## ZnH2 (zinc hydride) in No. 122
r2SCAN results
volume: 12.0 A^3/atom

## cubic Na3PSe4 in No. 217
r2SCAN+rVV10 results
min. optical phonon freq. (Γ point): 71 cm-1
highest zone-centre vibrational frequency including the LO shift: 429 cm-1
mean infrared-active phonon frequency: 89 cm-1

## Nb2Ga7C (niobium gallium carbide) in No. 166
r2SCAN results
net spin moment: 0.00 μB per atom

## LiYS2 in R-3m
DD-r2SCANH with spin-orbit coupling results
computed band gap: 3.41 eV

## LaPtSb in F-43m
r2SCAN results
enthalpy of formation: -1.30 eV per atom

## Zn2Si5O12 in No. 1
r2SCAN results
volume: 13.4 A^3/atom

## ordered TlBr0.5Cl0.5 in No. 225
r2SCAN+rVV10 results
lowest optic-mode frequency ω_opt,min: 46 cm-1
highest zone-centre vibrational frequency including the LO shift: 147 cm-1

## orthorhombic BaBr2 in No. 62
r2SCAN+rVV10 results
maximum n⁷p²/(ρv) for Brillouin scattering: 269 10⁻⁹ m² s/kg
mean refractive index change per unit pressure: 20.19 10⁻³ per GPa
maximum stress-optic coefficient: 11.65 per TPa
maximum acousto-optic figure of merit M_2 for longitudinal waves: 16.33 10⁻¹⁵ s³/kg

## Hg4TaCl6 (mercury tantalum chloride) in No. 63
r2SCAN+rVV10 results
width of the transparency window above the lowest plasmon: 0.24 eV
spectral bandwidth of optical hyperbolicity: 2.32 eV
chroma in the L*a*b* color space: 19
CIELAB L*: 71
CIELAB red–green component: -4
b* (yellowness/blueness): 18

## Ti2Ba3GeO9 in No. 164
r2SCAN results
enthalpy of formation: -3.06 eV per atom

## Ta2BSe2 in No. 164
optB86b-vdW results
energy above the lowest-energy combination of other phases: 5 meV/atom
electronic DOS g(E_F): 0.38 per eV per atom

## Li2BeCl4 (lithium beryllium chloride) in No. 121
r2SCAN results
net spin moment: 0.00 μB per atom

## KTcO3 in Pm-3m
PBEsol, from the Fermi surface results
directionally averaged Drude plasma energy: 5.64 eV

## Zn2Si2O3(BO3)2 in P-4
r2SCAN+rVV10 results
min. optical phonon freq. (Γ point): 48 cm-1
highest zone-centre vibrational frequency including the LO shift: 1492 cm-1

## AgAuTe in Cmcm
r2SCAN+D4 results
net spin moment: 0.00 μB per atom

## Li2CsBAs2 in No. 139
r2SCAN+rVV10 results
enthalpy of formation: -0.52 eV per atom

## Mo4Ni3Al5B4 in Pmm2
r2SCAN results
shear modulus: 120.4 GPa
elastic modulus (E): 303 GPa

## Ga2KI3Br4 in No. 1
r2SCAN+rVV10 results
density ρ: 4.04 g/cc
E_coh per atom: 2.74 eV per atom

## BaPoO3 in No. 221
r2SCAN+rVV10 results
volume: 17.0 A^3/atom

## GaAl2AsSe3 in Pmm2
r2SCAN+rVV10 with independent particles and HSE06's gap, at long wavelengths results
IPA birefringence Δn(0) in the static limit: 0.026
static refractive index in the independent-particle approximation: 2.57

## Ca2SnI6 (calcium tin iodide) in No. 148
the Bethe-Salpeter equation (on r2SCAN's bands) results
BSE-calculated electron–hole binding energy of the lowest-lying spin-singlet exciton: 0.681 eV
energy of the first bright exciton relative to the lowest singlet exciton: 0.000 meV
total oscillator strength of the lowest bright exciton: 0.58 per nm³
singlet–triplet energy gap ΔE_ST: 712.4 meV

## MoO2S in No. 38
r2SCAN+D4 results
density ρ: 3.85 g/cc

## CsKO (cesium potassium oxide) in No. 216
r2SCAN results
net spin moment: 0.00 μB per atom

## ThAs2 (thorium arsenide) in No. 62
r2SCAN results
volume: 24.3 A^3/atom
experimental value: ThAs2 (P4/nmm): volume 23.86 Å³/atom (diffraction)